First-principles data

With r2SCAN, we obtain for ZrSrSO6 (No. 149) an a of 5.120 Å, a lattice constant c of 5.189 Å, a ρ of 4.326 g cm⁻³, a mean nearest-neighbour distance of 1.822 Å, a minimum first-shell distance around Zr of 2.087 Å and a longest Zr–X distance (X = first-shell neighbor) of 2.087 Å.

With r2SCAN, we obtain for Ruddlesden-Popper Sr2TiO4 (I4/mmm) (+0.5% biaxial strain in the (110) plane) a volume per atom of 13.8 A^3/atom. In experiments on unstrained Sr2TiO4 (I4/mmm), the volume is 13.58 Å³/atom (diffraction).

Calculations on ZnInScMg (No. 47) with HSE12s yield a lowest zone-centre optic mode frequency (negative when imaginary) of 92.41 cm-1.

Calculations on Zn2F3I (No. 8) with r²SCAN+D3(BJ) yield a heat of formation of -1.94 eV atom⁻¹.

With SevenNet-0 (machine-learned potential), we obtain for LuScAu2O6 (P2/m) a volume per atom of 13.7 A^3/atom.

Calculations on TaB2 (No. 59) with BEEF-vdW yield a Debye temperature from elastic constants of 586.1 K. Experiment gives TaB2 (P6/mmm) a Debye temperature of 545 K.

With DD-r²SCANH+SOC, we obtain for TeOCl2 (No. 29) a calculated Eg^dir of 4.168 eV.

With r2SCAN, we obtain for CaO2 (Cmcm) (on the lattice of SrO2) a calculated Eg^dir of 3.229 eV.

Calculations on Rb3AlGa2Bi3H3 (R3) with r2SCAN (remark: doubtful) yield a frequency of the highest optical mode at Γ in the computed cell of 1609 cm-1.

Calculations on BSb (No. 166) with r2SCAN yield a volume per atom of 18.6 A^3/atom.

Calculations on ordered YTe0.5Se0.5 (No. 160) (ε_[11-20] = -1.5%, uniaxial) with PBEsol (remark: doubtful) yield a ⟨vF⟩ of 3.048 10⁵ m/s.

With AM05, we obtain for MoMgN2 (No. 194) (ε_[0001] = +1%, uniaxial) a static relative permittivity of 15.4.

With r²SCAN+SOC, we obtain for CaGe (No. 63) (+3% equibiaxial strain in (001)) a volume per atom of 25.8 A^3/atom.

With PBEsol, we obtain for Al9HfTa2 (No. 69) a room-temperature resistivity of 21.4 uOhm cm.

Calculations on Rh3AuAl4 (P4/mmm) with HSE06 (remark: doubtful: it includes the strain energy of another functional's geometry) yield a heat of formation of -1.08 eV atom⁻¹.

With r2SCAN, we obtain for Sn2BaO3 (No. 15) an a of 5.691 Å, a b of 10.82 Å, a lattice constant c of 8.150 Å, a ρ of 5.594 g cm⁻³, a mean nearest-neighbour distance of 2.163 Å and a β (conventional cell) of 90.76 °.